Computed values

We ran RPBE on tiemannite (mercury(II) selenide) and found that its shear modulus (VRH average) is 11.84 GPa, its Young's modulus (Voigt–Reuss–Hill average) is 32.72 GPa and its C44 is 19.49 GPa. In experiments on it, the shear modulus is 14.8 GPa (isotropic average of measured elastic constants) and the C44 is 22 GPa (at 300 K, by pulse-echo sound-velocity measurements).

We ran GGA-PBEsol on rhombohedral Zr5Al2C3 (space group R-3m) (-0.5% biaxial strain in the (0001) plane) and found that its lattice strain perpendicular to the (0001) planes is 0.281 %.

We ran r²SCAN on Li2RhIn (space group F-43m) (at 5 GPa) and found that its DOS near E_F (about ±0.2 eV) is 0.323 states/eV per atom and its mean Fermi speed is 8.209 10⁵ m/s.

When cubic niobium(II) oxide (space group Pm-3m) is calculated with GGA-PBEsol, the DOS near E_F (about ±0.2 eV) is 0.373 states/eV per atom, the shear modulus (VRH average) is 161.7 GPa, the Young's modulus (Voigt–Reuss–Hill average) is 403.0 GPa, the C11 is 587.1 GPa, the C12 is 102.7 GPa and the C44 is 122.8 GPa.